Computed values

Au2Cu2SnSb (space group I4mm); HSE06; formation energy: -0.08 eV per atom
Ge4RuP4 (space group P1); HSE06; calculated band gap: 1.93 eV
kutnohorite CaMnC2O6; r2SCAN; volume: 11.2 Å³ per atom
Heusler LuAu2In; LDA; volume: 19.2 Å³ per atom; vs lab value: volume = 19.84 Å³/atom (diffraction)
Ca4AsS2Cl (space group I4/mmm); r2SCAN (remark: without LO-TO splitting); highest zone-center phonon: 237 cm⁻¹
Ti2BC (space group Amm2); N12; density of states within about 0.2 eV of the Fermi level: 0.396 states/eV per atom; mean Fermi velocity: 3.941 10⁵ m/s
PdCu (space group C2/m); HSE06; calculated band gap: 0.00 eV; vs lab value: PdCu (Pm-3m): band gap = 0 eV (metallic, no gap)
MgAg2SnS4 (space group I-42m); vdW-DF3-opt1; calculated band gap: 0.38 eV